crystal & space group & system & theory & remark & computed E$_{g}$ [eV] & lab value \\
\hline
Sc$_{3}$AlN$_{4}$ & R$\bar{3}$m, #166 & - & DFT-PBE & - & 0.3 & - \\
ordered K$_{0.5}$Li$_{0.5}$HTe & Pm & - & r2SCANh & - & 3.3 & - \\
GeSi$_{3}$ & P$\bar{6}$m2, #187 & - & GFN1-xTB (tight binding) & - & 0.3 & - \\
HfSSe & P2/m & - & PBE0@PBE & - & 1.8 & - \\
AuCu$_{3}$Ge$_{4}$ & P2/m, #10 & -3% [100] uniaxial strain & DFT (LDA) & - & 0.0 & - \\
manganese telluride & P6$_{3}$/mmc, #194 & - & HSEsol & not the ground state & 0.0 & MnTe (NiAs type, P63/mmc): band gap 1.3 eV \\
NiAs-type barium oxide & P6$_{3}$/mmc, #194 & under biaxial strain of +1% in the (0001) plane, other dimensions fixed & PBE0+SOC & - & 4.5 & unstrained BaO (Fm-3m): band gap 4.2 eV (single crystal) \\
PtIrGeSi & Pmn2$_{1}$, #31 & +2% [010] uniaxial strain, lateral dimensions fixed & DFT-PBEsol & - & 0.0 & - \\
LaSn3 & Pm-3m & on the lattice of LaPb3 & PBE+D3 & - & 0.0 & unstrained LaSn3 (Pm-3m): band gap 0 eV (a metal, no gap) \\
LiAg2PS4 & I-42m & - & DFT-PBEsol & - & 1.6 & - \\
Hf$_{2}$ZrTiS$_{8}$ & P2/m, #10 & +4.5% [010] uniaxial strain, lateral dimensions fixed & DFT-HSE06 & - & 1.2 & - \\
gallium phosphide & R$\bar{3}$m, #166 & - & LAK & - & 1.4 & GaP (phase not stated): band gap 2.32 eV (77 K) \\
copper(I) chloride & P4/nmm, #129 & - & DFT-PBEsol & - & 1.0 & CuCl (zincblende, F-43m): band gap 3.42 eV (4 K, exciton absorption series) \\
ZrSnSe$_{4}$ & P$\bar{3}$m1, #164 & -2% isotropic strain within the (0001) plane & PBE0 & - & 1.4 & - \\
Nb$_{4}$Al$_{3}$C$_{6}$ & P6$_{3}$/mmc, #194 & constrained to the Zr$_{4}$Al$_{3}$C$_{6}$ lattice & revTPSS & - & 0.0 & - \\
Zn$_{5}$S$_{4}$Se & Cm, #8 & - & r2SCAN+D3(BJ) & - & 2.5 & - \\
ZnAl$_{2}$P$_{2}$I$_{2}$ & R3m, #160 & under 4 GPa pressure & r2SCAN+rVV10 & - & 0.0 & - \\
CdZn$_{2}$Se$_{3}$ & Cc, #9 & - & DFT (LDA) & - & 0.6 & - \\
δ-molybdenum mononitride & P6$_{3}$mc, #186 & +1.5% isotropic strain within the (0001) plane & DFT (LDA) & - & 0.0 & unstrained MoN (P63mc): band gap 0 eV (a metal, no gap) \\
hafnium titanate & Pc, #7 & +1.5% [001] uniaxial strain, lateral dimensions fixed & DFT-HSE06 & - & 4.8 & HfTiO4 (orthorhombic, Pbcn): optical gap 3.42 eV (film, annealed, indirect allowed transition, XPS Hf:Ti 0.38:0.62, optical absorption) \\
Ta$_{2}$W$_{2}$Se$_{3}$STe$_{4}$ & - & two-dimensional (2D) nanosheet & DFT-PBEsol & doubtful: the gap is so narrow that the bands may be crossed or inverted & 0.0 & - \\
HfPtS$_{4}$ & P2/m, #10 & under biaxial strain of +2.4% in the (100) plane, other dimensions fixed & DFT-HSE06 & - & 1.4 & - \\
CuFeSeTe & Pmm2, #25 & - & rev-vdW-DF2 & - & 0.0 & - \\
α-calcium fluoride & - & under biaxial strain of +1% in the (001) plane, other dimensions fixed & HSE06@PBE & - & 9.1 & unstrained CaF2 (Fm-3m): band gap 12.0 eV (approximate value) \\
SiSn & Imm2, #44 & -1.2% isotropic strain within the (001) plane & HSEsol & - & 0.3 & - \\
potassium phosphide & P6$_{3}$/mmc, #194 & +5.4% shear deformation between [1$\bar{1}$00] and [0001] & DFT-PBE & - & 0.2 & - \\
Mo$_{2}$SeS$_{3}$ & - & two-dimensional (2D) nanosheet & GFN1-xTB (tight binding) & - & 1.3 & - \\
Pt$_{2}$NiAg$_{2}$Cu$_{7}$ & Pmm2, #25 & -1% isotropic strain within the (001) plane & DFT (LDA) & - & 0.0 & - \\
NbH$_{5}$ & I4/m, #87 & - & DFT-HSE06 & - & 0.0 & - \\
Nb$_{2}$V$_{3}$Mo$_{3}$ & Pmm2, #25 & - & DFT-r2SCAN & - & 0.0 & - \\
cubic PbZrO3 & Pm-3m & - & HSEsol & - & 3.4 & - \\
magnesite (magnesium carbonate) & - & +1% isotropic strain within the (0001) plane & HSE06@PBE & - & 7.1 & - \\